{"formula": "Pb4SnSe4Te", "sg": "R3m", "case": "(11-20) surface, 6.5 Å film", "xc": "PW91", "remark": "doubtful: it includes the strain energy of another functional's geometry", "surface energy γ [J m-2]": 0.41}
{"formula": "Cu3VSe4", "sg": "P-43m", "case": "neutral V vacancy, 32-atom cell, from the pure elements", "xc": "r²SCAN", "formation energy E_f [eV]": 5.16}
{"formula": "beta-MoB", "sg": "Cmcm", "case": "(001) surface, 6.1 Å film", "xc": "DFT-LDA", "E_vac − E_F [eV]": 4.44}
{"formula": "ordered Sb2Se1.5Te1.5", "case": "2D sheet", "xc": "DFT-LDA", "electron affinity [eV]": 5.11}
{"formula": "(0001) K3P surface", "sg": "P6_3/mmc", "case": "5.1 Å thin film", "xc": "HSE", "theoretical E_g (direct) [eV]": 0.762}
{"formula": "CdHg4Te5", "sg": "I-4m2", "expt.": "Hg0.8Cd0.2Te (alloy, F-43m): highest zone-centre phonon 151.5 cm⁻¹ (film, 300 K, far-infrared reflectivity)", "xc": "SevenNet-l3i5 (machine-learned potential)", "remark": "without LO-TO splitting", "highest optical phonon frequency at Γ [1/cm]": 134}
{"formula": "(100) MgMnGe surface", "sg": "P4/nmm", "case": "9.7 Å thin film", "xc": "SevenNet-l3i5 (machine-learned potential)", "surface energy γ [J m-2]": 1.02}
{"formula": "(001) MgO surface", "case": "8.4 Å thin film", "expt.": "surface energy 1.2 J/m² ((001) face, extrapolated to 0 K, cleavage or contact angle)", "xc": "PET-OMAD-S (machine-learned potential)", "surface energy γ [J m-2]": 0.98}
{"formula": "La4PN3", "sg": "Pm-3m", "xc": "GGA-PBE", "volume [Å^3/atom]": 21.2}
{"formula": "(11-20) ZnSnCTe surface", "sg": "R3m", "case": "7.6 Å thin film", "xc": "PBE+D3", "IP [eV]": 4.78}
{"formula": "ordered Si2.5Ge1.5C", "sg": "R3m", "case": "neutral vacant carbon site (Va(C)) (site 2 of 2), calculated in a cell of 30 atoms", "xc": "GGA-PBEsol", "mean outward displacement of first-shell atoms from the defect site [Å]": -0.212, "maximum host-atom displacement [Å]": 1.386}
{"formula": "CaHfS3", "sg": "R32", "xc": "GGA-PBE", "G_Hill [GPa]": 27.54, "Hill Young's modulus E_H [GPa]": 72.90, "second-order elastic constant C11 [GPa]": 100.9, "second-order elastic constant C12 [GPa]": 55.50, "second-order elastic constant C13 [GPa]": 49.99, "second-order elastic constant C33 [GPa]": 106.6}
{"formula": "(11-20) Mg4S2SeTe surface", "sg": "P3m1", "case": "10.5 Å thin film", "xc": "PET-MAD-S 1.6 (machine-learned potential)", "surface energy γ [J m-2]": 0.43}
{"formula": "Au", "case": "(001) slab, roughly 12 angstroms thick", "xc": "PBE+SOC", "E_vac − E_F [eV]": 4.80}
{"formula": "TaSn3Se8", "sg": "P2/m", "case": "neutral antisite tantalum on the tin sublattice (Ta(Sn)) (site 1 of 2), calculated in a cell of 24 atoms", "xc": "PBE+D3(BJ)", "mean outward displacement of first-shell atoms from the defect site [Å]": -0.142, "maximum host-atom displacement [Å]": 0.308}
{"formula": "Ti2CGe MAX phase", "sg": "P6_3/mmc", "case": "molybdenum at the titanium position (Mo(Ti)), 1 out of 16", "xc": "GGA-PBE", "lattice parameter along the a axis [Å]": 3.083, "lattice constant c [Å]": 13.00, "average of the 3 shortest interatomic distances from the doping site [Å]": 2.132, "relative variation of the volume per atom [%]": -0.444}
{"formula": "TaNbS3Se", "sg": "P3m1", "case": "neutral Se vacancy, 24-atom cell", "xc": "optB88-vdW", "remark": "doubtful", "density of states N(E) averaged over approximately E_F ± 0.4 eV [states/eV per atom]": 0.529}
{"formula": "GaTeCl", "sg": "Pnnm", "case": "2D sheet, 2L", "xc": "PBE+D3", "electron affinity [eV]": 4.23}
{"formula": "NbC", "sg": "F-43m", "case": "(110) surface, 5.1 Å film", "expt.": "NbC (Fm-3m): work function 3.8 eV", "xc": "GGA-PBEsol", "E_vac − E_F [eV]": 3.98}
{"formula": "wurtzite AlAs", "sg": "P63mc", "case": "neutral H interstitial, 36-atom cell", "expt.": "undoped AlAs (F-43m): band gap 2.16 eV (approximate)", "xc": "GGA-PBEsol", "theoretical width of the largest electronic gap close to E_F [eV]": 1.563, "theoretical occupied-unoccupied gap [eV]": 0.000}
{"formula": "(100) HfCoNiSi2 surface", "sg": "I-4m2", "case": "7.4 Å thin film", "xc": "GGA-PBEsol", "surface energy γ [J m-2]": 2.60}
{"formula": "ordered Al0.5Ga1.5O3", "sg": "R3", "xc": "GGA-PBE", "ρ [g/cm³]": 5.328, "avg. NN distance r_NN [Å]": 1.911, "lattice parameter along the a axis [Å]": 5.035, "lattice constant c [Å]": 14.14, "Al–neighbour distance averaged over the 6 closest atoms [Å]": 1.947, "Ga–neighbour distance averaged over the 6 closest atoms [Å]": 2.035}
{"formula": "Sr2HfZrO6", "sg": "R3m", "xc": "SevenNet-0 (machine-learned potential)", "volume [Å^3/atom]": 14.5}
{"formula": "ZrSi5C6", "sg": "R3", "case": "neutral C vacancy (site 4 of 4), 24-atom cell, from the pure elements", "xc": "PET-OMat-S (machine-learned potential)", "formation energy E_f [eV]": 2.83}
{"formula": "Pb2SnSe3", "sg": "Immm", "expt.": "Pb2SnSe3 (alloy, Fm-3m): band gap 0.1 eV (film, doped, 2 K, infrared Landau-level magneto-spectroscopy)", "xc": "r²SCAN", "theoretical E_g (direct) [eV]": 0.194}
{"formula": "HfZrTiN3", "sg": "Imm2", "xc": "PET-MAD-S 1.6 (machine-learned potential)", "wavenumber of the lowest-lying optical phonon at the Brillouin zone centre (negative if imaginary) [1/cm]": 138.6}
{"formula": "CaCdF4", "sg": "Pmmn", "xc": "PBEsol+D3", "G_Hill [GPa]": 34.78, "Hill Young's modulus E_H [GPa]": 92.97, "Poisson's ratio ν_H in the Hill approximation": 0.337, "longitudinal wave speed c_L in a polycrystal [km/s]": 5.421, "shear sound speed (polycrystalline) [km/s]": 2.690}
{"formula": "HAlO2", "sg": "Pa-3", "case": "(001) surface, 7.1 Å film", "xc": "GGA-PBE", "electron affinity [eV]": 2.77}
{"formula": "(11-20) Au2AgPd surface", "sg": "P-6m2", "case": "8.7 Å thin film", "xc": "EAM (force field)", "surface energy γ [J m-2]": 1.27}
{"formula": "rock-salt TiN", "sg": "Fm-3m", "case": "(110) surface, 4.5 Å film", "expt.": "TiN (Fm-3m): work function 3.75 eV", "xc": "GGA-PBEsol", "E_vac − E_F [eV]": 3.36}
{"formula": "Be3ZnSi4C4S4", "case": "sheet", "xc": "GGA-PBE", "remark": "doubtful", "electron affinity [eV]": 4.33}
{"formula": "Sn2GeSe6", "sg": "P-31m", "case": "sheet, 2 layers", "xc": "rev-vdW-DF2", "cleaving energy [J m-2]": 0.29}